[HSE06] melilite-type CdGe2OS6Sr2: energy of formation = -1.34 eV/atom
[LAK] PrPt (Pnma): energy of formation = -1.25 eV/atom; vs observed: PrPt (Cmcm): formation enthalpy -206.9 kJ/mol (298 K, high temperature calorimetry)
[SCAN] monoclinic Li2ZrO3 (C2/c): volume = 10.1 Å³/atom
[r2SCAN] RuO2 (Pa-3) (remark: in its own antiferromagnetic order): net moment = 0.00 μB/atom
[rev-vdW-DF2] Al2Be3O18Si6 beryl: isotropic shear modulus = 72.5 GPa, isotropic Young's modulus = 191 GPa, isotropic Poisson's ratio = 0.316, elastic constant C11 = 290 GPa, elastic constant C12 = 124 GPa, elastic constant C13 = 116 GPa; vs observed: shear modulus 79.2 GPa (beryl, single crystal, 298 K), Poisson's ratio 0.306 (beryl, single crystal, 298 K, sample of density 2.724 g/cm3, Hill average from single-crystal elastic constants, ultrasonic pulse), C11 280 GPa (beryl, single crystal, 298 K), C12 128.9 GPa (hexagonal, single crystal, 298 K), C13 118.5 GPa (hexagonal, single crystal, 298 K)
[BEEF-vdW] rock-salt LaP: lattice constant a = 6.068 Å; vs observed: a = 6.01 Å (rock-salt)
[AM05] I6TeTl2 (P21/c): lattice constant a = 7.808 Å, lattice constant b = 8.799 Å, lattice constant c = 13.467 Å, cell angle β = 124.55 degrees; vs observed: a = 7.765, b = 8.174, c = 13.756 Å (X-ray powder diffraction, on the paper's own axes)
[MS2] K2Mn(SO4)2·2H2O (P-1): lattice constant a = 6.565 Å, lattice constant b = 7.364 Å, lattice constant c = 10.722 Å, cell angle α = 72.60 degrees, cell angle β = 73.67 degrees, cell angle γ = 69.56 degrees
[r2SCAN+rVV10] full-Heusler Fe2MnSi: lattice constant a = 5.555 Å; vs observed: a = 5.663 Å (L21, 298 K)
[PBEsol] SrGa2S4 (Fddd): static permittivity = 9.4; vs observed: static permittivity 14 (orthorhombic)
[HSE06] BiPS4 (Ibca): volume = 25.1 Å³/atom; vs observed: volume 24.13 Å³/atom (diffraction)
[r2SCANh] tetragonal C2Sr (I4/mmm): volume = 19.0 Å³/atom; vs observed: volume 19.09 Å³/atom (diffraction)
[RPBE] rhombohedral Bi2Se3 (R-3m) (remark: it relaxed far from the starting structure): lattice constant a = 4.233 Å, lattice constant c = 36.234 Å; vs observed: a = 4.142, c = 28.64 Å (rhombohedral quintuple-layer structure, hexagonal cell, powder X-ray diffraction)
[revPBE+D3] Cl3Ga (C2/m): energy of formation = -1.21 eV/atom; vs observed: formation enthalpy -525 kJ/mol (298 K, thermochemical tables)
[optB86b-vdW] CeRu4Sb12 (Im-3): spin moment of Ce = 0.00 μB
[B3LYP] CuP2 (P21/c): energy of formation = -0.16 eV/atom; vs observed: formation enthalpy -29 kcal/mol (298 K)
[HSEsol] Fe2Mo3O8 (P63mc): volume = 10.8 Å³/atom; vs observed: volume 11.20 Å³/atom (diffraction)
[optB86b-vdW] orthorhombic BCr: energy of formation = -0.52 eV/atom; vs observed: formation enthalpy -75.31 kJ/mol (298 K)
[HSE06] L12 Rh3Ta: energy of formation = -0.81 eV/atom
[revTPSS] C6Cr23 (Fm-3m): lattice constant a = 10.461 Å; vs observed: a = 10.66 Å (face-centred cubic)
[HSE06] rock-salt KBr (Fm-3m): calculated band gap = 5.54 eV; vs observed: band gap 7.6 eV
[PBE] orthorhombic perovskite AlO3Sc: bulk modulus = 205 GPa; vs observed: bulk modulus 218 GPa (isothermal equation of state from diffraction to 5.2 GPa)
[RPBE] BaCu2GeS4 (P3121): energy of formation = -0.77 eV/atom
[AM05] V6O13 (C2/m): volume = 11.2 Å³/atom; vs observed: volume 11.49 Å³/atom (diffraction)
[HSEsol] hcp Tb (remark: 4f moments left out): spin moment of Tb = 0.36 μB; vs observed: ordered moment 9.5 μB (hcp, for Tb, neutron diffraction)
[BEEF-vdW] A15 GeNb3: net moment = 0.00 μB/atom
[rev-vdW-DF2] hexagonal GePd2: lattice constant a = 6.762 Å, lattice constant c = 3.434 Å; vs observed: a = 6.67 Å (C22)
[revPBE] cubic Cl3CsPb: isotropic shear modulus = 8.75 GPa, isotropic Young's modulus = 22.7 GPa, isotropic Poisson's ratio = 0.297, elastic constant C11 = 40.4 GPa, elastic constant C12 = 7.7 GPa, elastic constant C13 = 7.7 GPa; vs observed: shear modulus 5.67 GPa (cubic perovskite, 323 K, Hill average of single-crystal constants, pulse ultrasonic elastic constants), Poisson's ratio 0.373 (cubic perovskite, 323 K, Hill average of single-crystal constants, pulse ultrasonic elastic constants)
[r2SCAN+D4] T′-CuNd2O4: energy of formation = -2.87 eV/atom
[vdW-DF3-opt2] C15 Co2Nb (Fd-3m): net moment = 0.00 μB/atom
[PBEsol] In3Pd2 (P-3m1): lattice constant a = 4.535 Å, lattice constant c = 5.501 Å; vs observed: a = 4.52, c = 5.49 Å (D5_13)
[r2SCAN-L] B15Na (Imma): lattice constant a = 5.836 Å, lattice constant b = 10.257 Å, lattice constant c = 8.437 Å; vs observed: a = 5.847, b = 10.298, c = 8.415 Å (diffraction, on the paper's own axes)